YRu4P12 (Im-3): calculated and measured properties

### Lattice constant a
| source | value | notes |
|---|---|---|
| r2SCAN meta-GGA | 8.045 Å | calculated |
| experiment | 8.029 Å | powder X-ray diffraction |

### Superconducting temperature
| source | value | notes |
|---|---|---|
| r2SCAN meta-GGA | 5 K | calculated |
| r²SCAN, by Allen and Dynes formula | 5.8 K | calculated |
| r²SCAN, by McMillan's formula | 5.6 K | calculated |
| experiment | 8.5 K | filled skutterudite |

### Bulk modulus
| source | value | notes |
|---|---|---|
| SevenNet-l3i5 (machine-learned potential) | 165.4 GPa | calculated |
| r2SCAN meta-GGA | 175 GPa | calculated |
| experiment | 183 GPa | filled skutterudite |

### Band gap
| source | value | notes |
|---|---|---|
| TPSS | 0.00 eV | calculated |
| vdW-DF3-opt2 | 0.00 eV | calculated |
| r²SCAN+rVV10 | 0.00 eV | calculated |
| DFT (PBEsol) | 0.00 eV | calculated |
| DFT-LDA | 0.00 eV | calculated |
| r2SCAN meta-GGA | 0.00 eV | calculated |
| experiment | 0 eV | filled skutterudite, a metal, no gap |